Calculated properties

Calculations on Ni3Pd (Fm-3m) with r²SCAN yield a magnetic moment of 0.6 μB per atom. When Ni0.75Pd0.25 (alloy, Fm-3m) is measured, the saturation moment per atom is 0.59 μB.

With PBEsol, we obtain for CaZrPd4Bi2 (R-3m) (under biaxial strain of +0.5% in the (0001) plane) a density of states within about 0.2 eV of the Fermi level of 0.257 states/eV per atom, an energy relative to the unstrained cell of 0.560 meV/atom and a mean in-plane stress, positive in tension of 0.923 GPa.

Calculations on GeSi3O8 (Cmmm) with r²SCAN yield a calculated band gap of 4.3 eV.

Calculations on Mn2Sb2Te5 (P-3m1) with LDA (remark: doubtful: it includes the strain energy of another functional's geometry) yield a formation energy of 0.0 eV per atom.

With PBE, we obtain for In3Al2As2Sb3 (Imm2) a volume of 31 Å³ per atom.

Calculations on PdNiGe2 (P4mm) with r²SCAN (remark: doubtful: it includes the strain energy of another functional's geometry) yield a formation energy of -0.2 eV per atom.

With r²SCAN, we obtain for PdCu2Sn (P-6m2) a calculated band gap of 0.0 eV.

Calculations on SnCSi (C2/m) with PBEsol yield a mean distance from the C site to its 4 nearest neighbours of 1.988 Å.

With LDA, we obtain for In2GaS4 (P3m1) a formation energy of -0.6 eV per atom.

With PBE, we obtain for Ga2AsSb (Pmc2_1) (uniaxial [100] strain of +1%) a longest distance from As to its first shell of neighbours of 2.541 Å and a mean transverse strain of -0.219 %.

Calculations on Co2PF (R-3m) with CHGNet 0.3.0 (machine-learned potential) (remark: doubtful: it relaxed to a cell whose proportions differ from the given one's by over 8%) yield a bulk modulus of 105 GPa.

Calculations on RbAlO2 (rubidium aluminate) (Fd-3m) (under biaxial strain of -1.6% in the (111) plane) with PBEsol yield an electron effective mass of 0.38 electron masses.

With PBE, we obtain for Y2ScInN4 (R-3m) a lowest optical phonon at the zone centre (negative if imaginary) of 87.36 cm⁻¹ and a mean electronic relative permittivity of 9.632.

Calculations on CdHgZn2S4 (P3m1) (under biaxial strain of +1% in the (0001) plane) with GLLB-SC yield a calculated smallest direct gap of 1.734 eV.

Calculations on NbReS2Te2 (P-6m2) with r2SCAN+D3(BJ) yield a formation energy of -0.4 eV per atom.

Calculations on Rh2P (Pnma) with PET-OMat-S (machine-learned potential) yield a formation energy of -0.6 eV per atom.

With PBEsol, we obtain for AlNi (R-3m) (under biaxial strain of +4.5% in the (0001) plane, other dimensions fixed) a calculated band gap of 0.0 eV. Measurements on unstrained AlNi (CsCl structure, Pm-3m) find a band gap of 0 eV (metallic, no gap).

Calculations on K5RbS6 (Amm2) (under biaxial strain of -3% in the (100) plane) with PBE yield a static dielectric constant of 6.

With PBEsol, we obtain for HfZrTiN3 (P3m1) (uniaxial [11-20] strain of +1.6%) a density of states within about 0.2 eV of the Fermi level of 0.343 states/eV per atom, an energy relative to the unstrained cell of 3.145 meV/atom and a uniaxial stress, positive in tension of 5.989 GPa.

Calculations on Bi2RuAlO6 (Fm-3m) (P = 8 GPa) with r²SCAN (remark: doubtful) yield a magnetic moment of 0.1 μB per atom.

With r²SCAN, we obtain for HfSnS4 (Imma) a calculated band gap of 0.6 eV.

With CHGNet 0.3.0 (machine-learned potential), we obtain for Ca3In (Fm-3m) (under biaxial strain of +0.75% in the (111) plane) a volume of 33 Å³ per atom.

Calculations on MgI2 (magnesium iodide) (R-3m) (under biaxial strain of -1.6% in the (0001) plane) with PBE+D4 yield a volume of 33 Å³ per atom. As measured, unstrained MgI2 (P-3m1) has a volume of 34.18 Å³/atom (150 K, diffraction).

With revTPSS, we obtain for bcc iron (Im-3m) (under biaxial strain of +2% in the (001) plane) a magnetic moment of 2.2 μB per atom. Experiment gives unstrained Fe (Im-3m) a saturation moment per atom of 2.221 μB.

Calculations on rock-salt yttrium arsenide (Fm-3m) with LDA (VWN) yield a calculated band gap of 0.0 eV.

Calculations on CrNbN2 (Imma) with PET-OMat-S (machine-learned potential) yield a transverse speed of sound in a polycrystal of 3.555 km/s and an elastic Debye temperature of 552.1 K.

Calculations on CuMgSe2 (R3m) (under uniaxial strain of +2% in the [0001] direction, other dimensions fixed) with r²SCAN yield a calculated band gap of 0.0 eV.

With PBEsol, we obtain for Li4SrSe2I2 (P4/mmm) a hole mass (harmonic mean over directions) of 0.658 m_e, a shear modulus (Hill average) of 10.72 GPa, a Young's modulus (Hill average) of 28.04 GPa, an elastic constant C11 of 43.22 GPa and an elastic constant C12 of 19.97 GPa.

Calculations on BN (boron nitride) (Fmm2) (uniaxial [010] strain of -2%) with HSE06@PBE yield a calculated band gap of 4.5 eV. Experimentally, unstrained BN (phase not stated) has a band gap of 6.0 eV (indirect).

Calculations on TaRu2Al (P4/mmm) (+5.4% shear strain between [100] and [001]) with LDA yield a density of states within about 0.2 eV of the Fermi level of 0.242 states/eV per atom, a mean Fermi velocity of 4.876 10⁵ m/s, an energy relative to the unstrained cell of 15.42 meV/atom and a shear stress of 6.402 GPa.

With PBE, we obtain for Nb3V3SnGe (Pmm2) a density of states within about 0.2 eV of the Fermi level of 1.346 states/eV per atom.

With PBEsol, we obtain for Ba2LaTaO6 (R-3) (remark: without LO-TO splitting) a highest zone-center phonon of 773 cm⁻¹.